{"compound": "InGaSSe", "space_group": "Cm", "method": "rev-vdW-DF2", "E_form [eV per atom]": -0.54}
{"compound": "KRb2InF4", "space_group": "Pm, #6", "method": "HSE06", "calculated minimum direct band gap [eV]": 4.565}
{"compound": "YRhC2", "space_group": "Amm2", "system": "-2% uniaxial strain along [010]", "method": "r²SCAN", "cell length a [Å]": 3.534, "b-axis lattice constant [Å]": 4.572, "cell length c [Å]": 6.580, "mass density [g/cm³]": 6.742, "average nearest-neighbor distance ⟨dNN⟩ [Å]": 1.854, "shortest bond length from Rh to its first coordination sphere [Å]": 2.054}
{"compound": "HgZn3S2Te2", "space_group": "P3m1, #156", "method": "SCAN", "calculated band gap [eV]": 0.00}
{"compound": "PdPtZn10", "space_group": "C2/m, #12", "method": "r²SCAN", "E_form [eV per atom]": -0.25}
{"compound": "Mg2SnGeS6", "space_group": "R3, #146", "method": "r²SCAN", "remark": "without LO-TO splitting", "highest Γ-point phonon frequency [1/cm]": 361}
{"compound": "LaAuOS", "space_group": "Cmme, #67", "method": "evGW0@PBEsol", "calculated band gap [eV]": 1.45}
{"compound": "Ti2CuIn", "space_group": "P4/mmm, #123", "method": "r²SCAN", "remark": "doubtful", "net spin moment [μB per atom]": 0.54}
{"compound": "TiTaMoRu", "space_group": "P4mm", "method": "GGA-PBEsol", "remark": "without LO-TO splitting", "highest Γ-point phonon frequency [1/cm]": 307}
{"compound": "Sc3NiGa3Ge2", "space_group": "P-62m, #189", "method": "BEEF-vdW", "E_form [eV per atom]": -0.64}
{"compound": "Lu2S3", "space_group": "Fddd", "system": "on the lattice of Y2S3", "method": "HISS", "calculated band gap [eV]": 3.26, "lab value": "unstrained Lu2S3 (R-3c): band gap 3.2 eV"}
{"compound": "HfNiP", "space_group": "P-6m2, #187", "system": "biaxial ε∥ = -2.4%, (0001) plane", "method": "PET-OMAD-S (machine-learned potential)", "strain energy Es [meV per atom]": 22.55, "⟨σ∥⟩ (tension positive) [GPa]": -10.83}
{"compound": "Ga5PN3Sb", "space_group": "R3m, #160", "method": "GGA-PBEsol", "lowest optical phonon frequency at Γ (imaginary shown as negative) [1/cm]": 29.20}
{"compound": "Zr2GeTiO8", "space_group": "I-4, #82", "method": "PET-MAD-S 1.6 (machine-learned potential)", "average volume per atom [Å³ per atom]": 10.6}
{"compound": "MgB2C2", "space_group": "Pnnm", "system": "+3.6% shear strain between [010] and [001]", "method": "r2SCAN+D3(BJ)-ATM", "εs": 11.9}
{"compound": "Rh2NiInB", "space_group": "P4/mmm, #123", "method": "r²SCAN", "intraband plasma frequency ωp (isotropic average) [eV]": 1.720, "basal-plane Drude plasma energy ħω_p [eV]": 1.805, "c-axis unscreened plasma energy [eV]": 1.535, "(ρλ)_avg over directions [10⁻¹⁶ Ω m²]": 65.16, "ρλ figure of merit for basal-plane transport [10⁻¹⁶ Ω m²]": 58.50, "c-axis resistivity–mean free path product [10⁻¹⁶ Ω m²]": 84.36}
{"compound": "BaMg4O5", "space_group": "C2/m, #12", "method": "GGA-PBEsol", "transverse acoustic velocity vT in polycrystalline form [km s⁻¹]": 4.002, "ΘD (elastic) [K]": 573.3}
{"compound": "TaS2F", "space_group": "Imma, #74", "method": "r²SCAN", "mass density [g/cm³]": 4.736, "average nearest-neighbor distance ⟨dNN⟩ [Å]": 2.234, "cell length a [Å]": 6.294, "b-axis lattice constant [Å]": 9.505, "cell length c [Å]": 6.190, "average nearest-neighbor distance at the 2-coordinate S site [Å]": 2.325}
{"compound": "InAl2As2P", "space_group": "Pm, #6", "method": "r²SCAN", "mass density [g/cm³]": 4.073, "average nearest-neighbor distance ⟨dNN⟩ [Å]": 2.432, "cell length a [Å]": 7.038, "b-axis lattice constant [Å]": 4.071, "cell length c [Å]": 9.949, "conventional-cell β [degrees]": 90.13}
{"compound": "CoNiCuAl2", "space_group": "P3m1, #156", "system": "applied [0001]–[1-100] shear of +3%", "method": "HISS", "electronic DOS in a window of about ±0.2 eV centered on the Fermi energy [states/eV per atom]": 0.341, "strain energy Es [meV per atom]": 1.787, "stress in shear [GPa]": 1.498}
{"compound": "MgCd2Zn2O5", "space_group": "R3m, #160", "method": "optPBE-vdW", "E_form [eV per atom]": -1.64}
{"compound": "CsKTlTaSe4", "space_group": "I222, #23", "method": "GGA-PBEsol", "highest zone-center phonon frequency of the computed cell [1/cm]": 272.5, "ΔH_mix relative to K2TlTaSe4 (I-42m) and Cs2TlTaSe4 (I-42m) [meV per atom]": 3.052}
{"compound": "1T-niobium diselenide", "method": "GFN1-xTB (tight binding)", "electronic DOS in a window of about ±0.2 eV centered on the Fermi energy [states/eV per atom]": 1.212, "mean Fermi velocity ⟨vF⟩ [10⁵ m/s]": 2.047}
{"compound": "Pd9InSn2", "space_group": "P-3m1, #164", "method": "GGA-PBEsol", "electronic DOS in a window of about ±0.4 eV centered on the Fermi energy [states/eV per atom]": 0.623, "Voigt–Reuss–Hill shear modulus [GPa]": 55.38, "isotropic Young's modulus in the Voigt–Reuss–Hill (VRH) scheme [GPa]": 150.5, "highest zone-center phonon frequency of the computed cell [1/cm]": 206.1, "ΔH_mix relative to Pd3Sn (Pm-3m) and Pd3In (Pm-3m) [meV per atom]": 0.824, "Poisson's ratio νH in the Hill approximation": 0.359}